Simulation summary

When rock-salt CaS is calculated with RPBE, the electronic dielectric constant is 4.81.
We ran r²SCAN+D4, with PBEsol+U's ε∞ on α′-NaV2O5 and found that its εs is 13.3. Experimentally, NaV2O5 (Pmmn) has a static permittivity of 15 (single crystal, along b, far-infrared interference fringes at 1.2 THz).
We ran r²SCAN+rVV10 on In(OH)3 [R-3] and found that its formation energy from the elements is -1.41 eV atom⁻¹. Measurements on In(OH)3 (Im-3) find a formation enthalpy of -895 kJ/mol, or -1.33 eV/atom (298 K).
When half-Heusler LuPtBi is calculated with optB88-vdW, the a is 6.668 Å. Experimentally, it has a = 6.58 Å (half-Heusler (MgAgAs type), single crystal, X-ray diffraction).
When brownmillerite-type Sr2Co2O5 [Ima2] is calculated with vdW-DF3-opt2, the isotropic shear modulus is 50.1 GPa, the E_iso is 131 GPa, the isotropic transverse contraction ratio is 0.304, the elastic tensor component C11 is 162 GPa, the elastic tensor component C12 is 92.9 GPa and the elastic tensor component C13 is 85.7 GPa.
When zircon-type TbPO4 is calculated with HSE06+D3, the highest Γ-point phonon frequency including LO-TO splitting is 1217 cm^-1.
We ran vdW-DF-cx on Cs2HgSe2 [Pbam] and found that its theoretical smallest valence-to-conduction band separation at the same k-point is 1.92 eV. When it is measured, the optical gap is 2.9 eV (powder, diffuse reflectance onset).
We ran BLYP on Ni3(BO3)2 kotoite and found that its electronic dielectric constant is 6.24.
When Sr2CuO2Cl2 [I4/mmm] is calculated with HSE06, the spin magnetic moment μS on the copper atom is 0.67 μ_B. Experiment gives it an ordered moment of 0.34 μB (for Cu, neutron scattering).
When gamma-CuBr [F-43m] is calculated with r²SCAN0, the εs is 6.0. In experiments on it, the static permittivity is 7.9 (295 K).
We ran optB88-vdW on Nb5Ge3 [I4/mcm] and found that its a is 10.216 Å and its unit-cell parameter c is 5.161 Å. As measured, it has a = 10.146, c = 5.136 Å (W5Si3 type).
When C15 ZrCr2 [Fd-3m] is calculated with BEEF-vdW, the V/N is 15.2 Å3/atom. In the lab, it shows a volume of 15.65 Å³/atom (diffraction).